We ran DFT (r2SCAN) on Co2CrO6 (P-31m) and found that its V/N is 10.3 Å3/atom.
When Dy₄Se₇ (P-4m2, #115) is calculated with DFT (r2SCAN), the crystallographic density Dx is 7.57 g/cm³, the formation energy ΔEcp relative to the most competing phases is 48 meV atom⁻¹ and the N(EF) is 0.09 per eV per atom.
When Pd₃Bi₂S₂ (I2₁3, #199) is calculated with DFT (r2SCAN), the crystallographic density Dx is 9.02 g/cm³, the formation energy ΔEcp relative to the most competing phases is -2 meV atom⁻¹, the atomization energy per atom is 3.64 eV atom⁻¹ and the N(EF) is 0.22 per eV per atom.
When Mg₂WTe₂Cl₄ (R3m, #160) is calculated with r2SCAN+rVV10, the V/N is 23.4 Å3/atom.
When KPdBr₃ (Pnma, #62) is calculated with r2SCAN+rVV10, the crystallographic density Dx is 4.73 g/cm³, the formation energy ΔEcp relative to the most competing phases is 11 meV atom⁻¹, the atomization energy per atom is 3.00 eV atom⁻¹ and the N(EF) is 0.26 per eV per atom.
We ran DFT-PBE on UAuP (P6₃/mmc, #194) and found that its crystallographic density Dx is 12.68 g/cm³, its formation energy ΔEcp relative to the most competing phases is 334 meV atom⁻¹, its atomization energy per atom is 4.60 eV atom⁻¹ and its N(EF) is 1.47 per eV per atom.
We ran DFT (r2SCAN) on zinc-blende ZnS (F-43m, #216) and found that its ΔHf is -0.98 eV atom⁻¹. Experimentally, it has a formation enthalpy of -1.0674 eV/atom (298 K, more stable of two crystalline forms).
When TlTaF₆ (Fm-3m, #225) is calculated with hybrid DFT (HSE06), the ΔHf is -3.12 eV atom⁻¹.
When Cu₇S₆ (R-3m, #166) is calculated with DFT (r2SCAN), the V/N is 16.0 Å3/atom.
When U₂Fe₃Si₅ (Ibam, #72) is calculated with DFT (r2SCAN), the V/N is 15.0 Å3/atom.
When CaMg(AsO4)F (C2/c) is calculated with DFT (r2SCAN), the V/N is 12.1 Å3/atom. When CaMg(AsO4)F (C2/c) is measured, the volume is 12.11 Å³/atom (diffraction).
When SbO₂F (Pnma, #62) is calculated with r2SCAN+rVV10, harmonic, the lowest zone-centre optical mode frequency calculated with r2SCAN (negative if imaginary) is 20 cm⁻¹, the max. phonon frequency at q = 0 (r2SCAN, without NAC) is 758 cm⁻¹, the minimum r2SCAN phonon frequency at cell-doubling zone-boundary points (negative if imaginary) is 13 cm⁻¹, the largest-magnitude imaginary frequency in the r2SCAN phonon spectrum (shown as negative, 0 if none) is 0 cm⁻¹, the r²SCAN maximum phonon frequency ω_max is 775 cm⁻¹ and the average phonon frequency ⟨ω⟩ calculated with r2SCAN is 383 cm⁻¹.
When Ba₂EuMoO₆ (Fm-3m, #225) is calculated with DFT (r2SCAN), the largest atomic magnetic moment is 6.27 μ_B, the μ0M is 0.53 T and the ferromagnetic stabilization energy relative to the lowest competing magnetic order is 30 meV per magnetic atom.
We ran DFT (r2SCAN) on CrNiSi (Pnma, #62) and found that its crystallographic density Dx is 6.25 g/cm³, its atomization energy per atom is 4.68 eV atom⁻¹ and its N(EF) is 0.53 per eV per atom.
When LiCaN (Pnma, #62) is calculated with DFT-PBE, the V/N is 14.4 Å3/atom.
When ZnSn2Cl6 (R3) is calculated with rev-vdW-DF2, the crystallographic density Dx is 3.61 g/cm³.
We ran r2SCAN+rVV10 on Pd3AgZn2Te2 (Pmma) and found that its ΔHf is -0.28 eV atom⁻¹.
When LiSrBi (Pnma) is calculated with hybrid DFT (HSE06), the calculated electronic band gap is 1.07 eV.
When La₂MnRhO₆ (P2₁/c, #14) is calculated with r2SCAN+U, the net magnetic moment μ is 0.00 μ_B/atom. As measured, LaRh0.5Mn0.5O3 (perovskite, partially B-site disordered, Pnma) has a saturation moment per atom of 0.34 μB (film, 10 K, SQUID magnetometry).
We ran r2SCAN+U on Mn₃O₅(OH) (Pmn2₁, #31) and found that its calculated electronic band gap is 0.00 eV.
When ordered Ge₀.₅Si₁.₅MoN₄ (Pm, #6) is calculated with hybrid DFT (HSE06), the calculated electronic band gap is 2.02 eV.
When Co2S (Fm-3m) is calculated with DFT-PBE, the V/N is 11.3 Å3/atom.
When ScPdGa₄ (Cmcm, #63) is calculated with DFT (r2SCAN), the ΔHf is -0.52 eV atom⁻¹.
We ran DFT (r2SCAN) on Mn₄BiSb₃ (Pmm2, #25) and found that its net magnetic moment μ is 1.89 μ_B/atom.
We ran r2SCAN+U on LiMn₂O₂(AsO₄) (P-1, #2) and found that its ΔHf is -1.91 eV atom⁻¹.
When Cs3As (Pmmn) is calculated with DFT (r2SCAN), the ΔHf is -0.40 eV atom⁻¹.
When Ti₃Pt₃BeSb₂ (P3m1, #156) is calculated with DFT (r2SCAN), the calculated smallest direct gap is 0.18 eV.
We ran DFT (r2SCAN) on Rh₂CoSn (I4/mmm, #139) and found that its formation energy ΔEcp relative to the most competing phases is 16 meV atom⁻¹.
When Ba2NdNbO6 (C2/m) is calculated with DFT-PBE, the V/N is 16.1 Å3/atom. Experiment gives it a volume of 15.69 Å³/atom (diffraction).
We ran DFT (r2SCAN) on TbAgS2 (P-421m) (remark: 4f moments left out) and found that its net magnetic moment μ is 0.00 μ_B/atom.
When Cu₂SnBr₂F₄ (I4/mmm, #139) is calculated with hybrid DFT (HSE06), the calculated electronic band gap is 0.37 eV.
We ran r2SCAN+U on CoVO₃ (Cmcm, #63) and found that its largest atomic magnetic moment is 2.52 μ_B, its μ0M is 0.66 T and its ferromagnetic stabilization energy relative to the lowest competing magnetic order is 6 meV per magnetic atom.